Simulation summary

With PET-OMat-S (machine-learned potential), we obtain for InGaPAs (space group R3m) (remark: without LO-TO splitting) a highest zone-center phonon of 304 cm-1.
Calculations on Be₂KBO₃F₂ (space group R32) ([11-20] axis strained by +1.6%, remaining dimensions unchanged) with PBEsol yield an electron effective mass of 0.58 m_e.
Calculations on galena (PbS) (space group Fm-3m) with RPBE yield a bulk modulus of 47 GPa. Experiment gives PbS (Fm-3m) a bulk modulus of 58.6 GPa (galena, single crystal, 298 K, adiabatic).
With PBEsol, we obtain for MoOS (space group P4/nmm) a density of 5.816 g/cm³, a mean distance to the nearest neighbour of 2.238 Å, a lattice constant a of 3.201 Å, a lattice constant c of 8.027 Å and a mean distance from the Mo site to its 4 nearest neighbours of 2.073 Å.
With PET-OMat-S (machine-learned potential), we obtain for AlCuAgPt (space group Pmmm) a shear modulus (Hill average) of 40.86 GPa and a Young's modulus (Hill average) of 112.1 GPa.
With r²SCAN, we obtain for ordered Ge₀.₇₅Si₀.₂₅O₂ (space group P2) (under biaxial strain of -1% in the (001) plane) an electron effective mass of 0.30 m_e.
With PBE+D3(BJ), we obtain for Mo2SSe2Te (space group P3m1) (-1.5% biaxial strain in the (0001) plane) a lattice constant a of 3.249 Å, a lattice constant c of 12.86 Å, a density of 7.196 g/cm³, a mean distance to the nearest neighbour of 2.512 Å, a shortest distance from S to its first shell of neighbours of 2.401 Å and a longest distance from S to its first shell of neighbours of 2.401 Å.
With r²SCAN, we obtain for CdLi₂Sb (space group Fm-3m) a formation energy of -0.44 eV/atom.
With PBEsol, we obtain for ordered In₀.₅Al₀.₅Sb (space group P-4m2) (under biaxial strain of -2.25% in the (001) plane) a volume of 30.8 Å³/atom.
With r²SCAN, we obtain for TlScS₂ (space group P6₃/mmc) (under +3.6% shear between [0001] and [1-100]) a calculated smallest direct gap of 1.971 eV.
Calculations on AlScSi₂O₇ (space group C2) with MACE-MPA-0 (machine-learned potential) yield a shear modulus (Hill average) of 73.67 GPa, a Young's modulus (Hill average) of 192.7 GPa, a Poisson's ratio (Hill average) of 0.307, a longitudinal speed of sound in a polycrystal of 8.870 km/s, a transverse speed of sound in a polycrystal of 4.676 km/s and an elastic Debye temperature of 705.1 K.
Calculations on TaScLi₂ (space group Pmm2) (uniaxial strain ε = +0.75% along [100]) with PBE yield a mean Fermi velocity of 3.377 10⁵ m/s.
Calculations on Al₂Na₂SiGe (space group P4mm) with PET-OMat-S (machine-learned potential) yield a shear modulus (Hill average) of 22.25 GPa, a Young's modulus (Hill average) of 55.90 GPa, an elastic constant C11 of 76.62 GPa, an elastic constant C12 of 27.38 GPa, an elastic constant C13 of 18.38 GPa and an elastic constant C33 of 64.90 GPa.
Calculations on MgHgS2 (space group P-4m2) with GW (G0W0 from PBE) yield a calculated smallest direct gap of 1.983 eV.
Calculations on W₂B (space group I4/mcm) with PET-OMat-S (machine-learned potential) yield a volume of 12.4 Å³/atom. Experiment gives W2B (I4/mcm) a volume of 12.26 Å³/atom (diffraction).
Calculations on ZnCoRuSi (space group F-43m) (external pressure of 6 GPa) with PW91 yield a magnetic moment of 0.34 μB/atom.